DFT results

InAlO3(10-10) surface (P63/mmc, No. 194) (film thickness 8.5 Å) was studied in GGA-PBEsol, where its specific surface energy equals 1.1 J/m².
Within PBE0@PBE, ordered Si0.5Ge0.5(100) surface (I-4m2, No. 119) (hydrogen-terminated film, 5.9 Å thick) is found to have a conduction band minimum below the vacuum level of 2.6 eV.
Pb substituting for As in NaSn2As2 (R-3m) (1 in 14) was studied in GGA-PBE, where its electronic density of states near the Fermi level (within about 0.4 eV) equals 0.269 states/eV per atom.
Within GGA-PBE, Nb3VC2N2 (P-6m2) is found to have an electronic density of states near the Fermi level (within about 0.2 eV) of 0.503 states/eV per atom.
rock-salt lead selenide(001) surface (Fm-3m, No. 225) (film thickness 12.2 Å) was studied in PW91, where its E_vac − E_VBM equals 4.6 eV.
In the lab, Te (P3121) shows a work function of 4.95 eV. Within DFT-LDA, tellurium(001) surface (Pm-3m, No. 221) (film thickness 19.2 Å) is found to have a vacuum work function of 4.9 eV.
ScTaGe4 (F222, No. 22) was studied in r²SCAN (remark: doubtful: it includes the strain energy of another functional's geometry), where its formation energy from the elements equals -0.3 eV/atom.
Within r²SCAN, the (11-20) surface of SrZrO2 (R3m) (3.6 Å film) is found to have a vacuum work function of 2.6 eV.
As measured, CdSe (wurtzite, P63mc) has an electron affinity of 4.95 eV (300 K). The (10-10) surface of wurtzite CdSe (P63mc) (11.4 Å film) was studied in HSE06@PBE, where its conduction band minimum below the vacuum level equals 4.4 eV.
Within GGA-PBE, a Si dopant on a Ga site in ordered In0.5Ga0.5N (P3m1, No. 156) (1-in-9 replacement) is found to have a cell parameter a of 3.389 Å, a c lattice constant of 5.568 Å, an average bond length at the dopant site (4 nearest neighbors) of 1.828 Å and a relative change in volume per atom of -0.425 %.
WC-type molybdenum mononitride(11-20) surface (film thickness 10.0 Å) was studied in rev-vdW-DF2, where its electronic density of states near the Fermi level (within about 0.2 eV) equals 0.573 states/eV per atom.
Within DFT-LDA, In2Sc2Cd2O7N (R3m, No. 160) (far configuration) is found to have a computed max. energy gap near E_F of 0.460 eV and a computed ε(lowest unoccupied) − ε(highest occupied) of 0.000 eV.
Within HSE06@PBE, PbZnS2(11-20) surface (R3m, No. 160) (film thickness 7.8 Å) is found to have an E_vac − E_VBM of 5.7 eV.
Within GGA-PBE, a neutral missing Sn atom (site 3 of 3) in ordered Sn0.5Si0.5C (P3m1, No. 156) (36-atom supercell) is found to have a mean radial shift ⟨Δr⟩ of the defect's first neighbours (negative if inward) of 0.019 Å and a maximum atomic displacement in the host lattice of 0.186 Å.
Within HSE06@PBE, neutral antisite Ta on the Nb sublattice in TaNbO5 (P21/m, No. 11) (28-atom supercell) is found to have a computed max. energy gap near E_F of 3.800 eV and a computed ε(lowest unoccupied) − ε(highest occupied) of 3.800 eV.
As measured, the (110) surface of GaP (F-43m) has an ionisation energy of 6.01 eV ((110) face). zinc-blende gallium phosphide(110) surface (F-43m, No. 216) (film thickness 3.8 Å) was studied in PBEsol+D3(BJ), where its E_vac − E_VBM equals 5.6 eV.